Computed values

| Crystal | Space group | Case | Theory | Remark | Result | lab value |
|---|---|---|---|---|---|---|
| Sc$_{2}$S$_{3}$ | Fddd | - | DFT (r2SCAN) | - | formation enthalpy -2.24 eV per atom | formation enthalpy = -1171.5 kJ/mol, or -2.4284 eV/atom (298 K) |
| AlIn$_{2}$N$_{3}$ | P3m1 | neutral nitrogen vacancy (VN) (site 2 of 6), pure-element reservoirs, 36-atom supercell | DFT (r2SCAN) | - | ΔE$_{f}$ 1.74 eV | - |
| ScAuAg | I4mm | (110) surface, 5.0 Å film | DFT (r2SCAN) | - | surface energy per unit area 1.17 J/m² | - |
| ZrCu4Al | F-43m | Cd substituting for Al, 25% Cd | r²SCAN+SOC | - | DOS near E$_{F}$ (about ±0.4 eV) 0.441 states/eV per atom | - |
| CaZn2GaSi | I-4m2 | (100) surface, 4.0 Å film | r²SCAN+SOC | doubtful | DOS near E$_{F}$ (about ±0.2 eV) 0.392 states/eV per atom | - |
| gamma-GaSe | R3m | substitutional vanadium impurity at the gallium site (site 2 of 2), with 25% vanadium | r²SCAN+rVV10 | - | lattice constant a 3.793 Å; c-axis lattice parameter 23.84 Å; avg. dopant–NN distance (4 neighbors) 2.457 Å; change in cell volume per atom 0.903 % | - |
| Bi$_{2}$HgRb$_{2}$Cs$_{2}$ | R$\bar{3}$m | - | DFT (r2SCAN) | - | atomic volume 55.3 A^3/atom | - |
| NiTiZr$_{2}$ | P4mm | (110) surface, 8.7 Å thick | AM05 | - | workfunction 2.94 eV | - |
| Al$_{2}$O$_{3}$ | Pm | substitutional chlorine impurity at the oxygen site (ClO) (site 8 of 9), 1/18 substitution | DFT-LDA | - | calculated width of the largest electronic gap close to E$_{F}$ 3.370 eV; calculated energy gap between occupied and unoccupied states 0.000 eV | undoped Al2O3 (R-3c): band gap = 8.8 eV |
| K4ZnSb2 | R-3m, rhombohedral | (11-20) facet, 8.9 Å film | hybrid DFT (HSE06) | - | E$_{vac}$ − E$_{VBM}$ 3.30 eV | - |
| Al$_{2}$BaO$_{4}$ | P6$_{3}$22 | substitutional phosphorus impurity at the oxygen site (PO) (5-fold site), 1/24 substitution | DFT (r2SCAN) | - | substitutional energy 7.15 eV | - |
| Mo$_{5}$Ti$_{3}$ | C2/m | - | SevenNet-l3i5 (machine-learned potential) | - | lowest zone-center optical phonon frequency (negative if imaginary) 108.1 cm-1 | - |
| Mn$_{2}$Nb Laves phase | - | (10$\bar{1}$0) surface, 8.2 Å thick | DFT (PBEsol) | - | surface energy per unit area 3.31 J/m² | - |
| CrHf$_{2}$N$_{3}$ | Immm | (010) surface, 8.9 Å thick | hybrid DFT (HSE06) | - | net magnetization 0.41 μB per atom | - |
| MoTa$_{3}$ | Pmma | (100) surface, 4.6 Å thick | hybrid DFT (HSE06) | - | calculated band gap 0.00 eV | - |
| BiPdAs | P2$_{1}$3 | (001) surface, 12.7 Å thick | r²SCAN+SOC | doubtful: it includes the strain energy of another functional's geometry | surface energy per unit area 0.59 J/m² | - |